At the DFT-LDA level, TaWO5 (space group C2/c) (on the lattice of VWO5) shows a near-Fermi-level density of states (DOS, window half-width ≈ 0.4 eV) of 0.388 states/eV per atom. At the HSE level, Ti2Ir3CuSi4 (space group P-4m2) shows a bulk modulus of 192 GPa. According to B1WC, N (space group Cmcm) (at 1.5 GPa) has a computed E_g (direct) of 8.802 eV. When N2 (Pa-3) is measured, the optical gap is 8.5 eV (film, 6 K, VUV absorption). According to r2SCAN+rVV10, rhombohedral Cl₆In₂RbY (space group R3, no. 146) has a harmonic mean of the directional hole effective masses of 2.448 mₑ. According to PET-OMat-S (machine-learned potential), tetragonal Mg₅Sn₃ (space group P4/mmm, no. 123) (at the lattice parameters of Cd₅Sn₃) has a bulk modulus of 38 GPa. According to r²SCAN, tetragonal Eu₂HgSeTe₂ (space group I4/mmm, no. 139) has a computed band gap of 0.00 eV. According to GGA-PBEsol, CsLiTeBr4Cl2 (space group C2) has a lattice constant a of 6.770 Å, a length of lattice vector b of 11.96 Å, a c-axis length of 7.946 Å, a density of 3.399 g/cm3, a mean nearest-neighbour (NN) spacing of 2.703 Å and a conventional unit-cell parameter β of 92.41 deg. According to GGA-PBEsol, tetragonal Au₂PtSc (space group P4/mmm, no. 123) (at the lattice parameters of ScPtPd₂) has a computed band gap of 0.00 eV. At the HSE level, FrTlMnF5 (space group Pmmm) shows a v_t (polycrystal) of 1.314 km/s and a Debye temperature from elastic constants of 156.8 K. At the GGA-PBEsol level, orthorhombic Fe₈PdPt (space group Cmmm, no. 65) shows a computed band gap of 0.00 eV. At the PET-OMat-S (machine-learned potential) level, cubic Co₃CuN (space group Pm3̄m, no. 221) shows a V/N of 10.3 Å³/atom. According to r²SCAN, tetragonal Al₉NiRu₂Ta₄ (space group P4mm, no. 99) (ε_biax = -3% in the (001) plane) has a V/N of 14.8 Å³/atom. At the PET-MAD-S 1.6 (machine-learned potential) level, Y4Ga5Ge (space group C2/m) shows a heat of formation of -0.68 eV per atom. At the r²SCAN level, Pb3Ge5Se2Te6 (space group Cm) shows a computed band gap of 0.58 eV. According to HSE06+D3(BJ), gray arsenic (P = 2 GPa) has a V/N of 19.5 Å³/atom. Experiment gives As (R-3m) at ambient pressure a volume of 21.52 Å³/atom (299 K, diffraction). At the LAK level, orthorhombic B₄Nb₃ (space group Immm, no. 71) (ε_biax = +1% in the (100) plane) shows a computed band gap of 0.00 eV. In the lab, unstrained B4Nb3 (Immm) shows a band gap of 0 eV (metallic, no gap). At the HSE12s level, triclinic C₅H₄N₂O₃S₂ (space group P1̄, no. 2) (P = 1.5 GPa) shows a computed band gap of 2.89 eV. At the HSE level, tetragonal Cr₂Ge₂Sc (space group I4/mmm, no. 139) shows a near-Fermi-level density of states (DOS, window half-width ≈ 0.2 eV) of 0.255 states/eV per atom and a maximum spin magnetic moment on a single atom of 3.409 Bohr magnetons. According to r²SCAN, orthorhombic zirconium disilicide (space group Cmcm, no. 63) (ε_biax = -1% in the (010) plane) has a near-Fermi-level density of states (DOS, window half-width ≈ 0.2 eV) of 0.237 states/eV per atom, a strain energy per atom of 3.323 meV atom⁻¹ and a half-trace of the in-plane stress tensor (compression negative) of -3.171 GPa. According to r2SCAN+SOC, tetragonal Al₄LuNb₂ (space group I4/mmm, no. 139) (ε_biax = +1% in the (001) plane) has a V/N of 18.4 Å³/atom. At the r2SCAN+D3(BJ) level, monoclinic Mo₃Se₅Te₃Ti (space group Cm, no. 8) (ε_biax = +2.25% in the (100) plane) shows a computed band gap of 0.00 eV. According to optPBE-vdW, KCO2H (space group Cmcm) (-1% biaxial strain in the (100) plane) has an average electron effective mass of 2.51 mₑ. At the PBEsol+DMFT level, tetragonal dicobalt arsenide (space group I4/mmm, no. 139) shows a largest screened d-shell local moment in the paramagnetic phase of 0.158 Bohr magnetons, a max. instantaneous d moment of 1.402 Bohr magnetons and a quasiparticle mass enhancement 1/Z of 1.524. According to r²SCAN, Ti6In2O (space group P-3m1) (started as C2/m) has a near-Fermi-level density of states (DOS, window half-width ≈ 0.2 eV) of 0.918 states/eV per atom and a ΔE (vs. P3̄m1 phase) of 0.00 meV atom⁻¹.